We ran DFT-LDA on a 2D sheet of Mg4I3Br5 and found that its valence band maximum below the vacuum level is 6.51 eV.
We ran rev-vdW-DF2 on a sheet of MnI2 (P-3m1) (1 layer) (remark: not the ground state) and found that its valence band maximum below the vacuum level is 5.52 eV.
When a 2D sheet of InTe (R3m, no. 160) (3L) is calculated with HSE (remark: doubtful), the valence band maximum below the vacuum level is 5.17 eV.
We ran GGA-PBEsol on a 2D sheet of BN (P-6m2, no. 187) (4L) (remark: doubtful) and found that its valence band maximum below the vacuum level is 6.01 eV.
We ran PBE0@PBE on HgP4(010) surface (P21/c, no. 14) (15.6 Å thick film) and found that its valence band maximum below the vacuum level is 5.61 eV.
When the (11-20) surface of Hg2SSe (P3m1) (6.4 Å film) is calculated with GGA-PBEsol, the valence band maximum below the vacuum level is 5.61 eV.
When In3GaTe4(100) surface (I-42m, no. 121) (8.2 Å thick film) is calculated with r²SCAN, the valence band maximum below the vacuum level is 5.00 eV.
We ran HSE06@PBE on In3Al3SbP2As3(10-10) surface (P31m, no. 157) (12.4 Å thick film) and found that its valence band maximum below the vacuum level is 5.43 eV.
When CdZnS2(11-20) surface (R3m, no. 160) (6.0 Å thick film) is calculated with WC, the valence band maximum below the vacuum level is 6.02 eV.
When SiGe(001) surface (C2/m, no. 12) (10.2 Å slab, dangling bonds saturated with H) is calculated with PBE0@PBE, the valence band maximum below the vacuum level is 5.54 eV.
We ran MS2 on a sheet of orthorhombic SiP (Cmc21) (2 layers) and found that its valence band maximum below the vacuum level is 5.72 eV.
We ran HSEsol on the (100) surface of GeSc2Se2Te2 (Imm2) (8.4 Å film) and found that its valence band maximum below the vacuum level is 4.81 eV.
When PbI2(001) surface (P42/mnm, no. 136) (4.7 Å thick film) is calculated with HSE06@PBE, the valence band maximum below the vacuum level is 6.59 eV.
When a 2D sheet of SnSiSSe3 is calculated with GGA-PBEsol (remark: doubtful), the valence band maximum below the vacuum level is 5.81 eV.
When the (100) surface of YVO4 (I41/amd) (7.1 Å film) is calculated with PBE+U, the valence band maximum below the vacuum level is 7.29 eV.
We ran GGA-PBEsol on antifluorite Na2Se(110) surface (9.7 Å thick film) and found that its valence band maximum below the vacuum level is 4.61 eV.
When a 2D sheet of WSSe (P-3m1, no. 164) (2L) is calculated with optB88-vdW, the valence band maximum below the vacuum level is 5.75 eV.
We ran GGA-PBEsol on AlBN2(11-20) surface (R3m, no. 160) (8.5 Å thick film) and found that its valence band maximum below the vacuum level is 5.06 eV.
When the (11-20) surface of alpha-LiGaO2 (R-3m) (4.4 Å film) is calculated with GGA-PBE, the valence band maximum below the vacuum level is 5.49 eV.
We ran r²SCAN on a (111) thin film of CaF2 (≈13-Å-thick layer) and found that its valence band maximum below the vacuum level is 8.48 eV.
We ran GGA-PBEsol on In2GaAl2P5(010) surface (Cm, no. 8) (7.9 Å thick film) and found that its valence band maximum below the vacuum level is 5.50 eV.
When a sheet of GeSb2S2Te2 (R3m) (1 layer) is calculated with r²SCAN+rVV10 (remark: doubtful), the valence band maximum below the vacuum level is 5.27 eV.
When the (11-20) surface of Al2O3 (R-3) (9.6 Å film) is calculated with GGA-PBEsol, the valence band maximum below the vacuum level is 7.34 eV.
We ran HSE on rutile TiO2(101) surface (P42/mnm, no. 136) (12.5 Å thick film) and found that its valence band maximum below the vacuum level is 7.60 eV. Measurements on TiO2 (P42/mnm) find an ionisation energy of 8.2 eV ((110) face).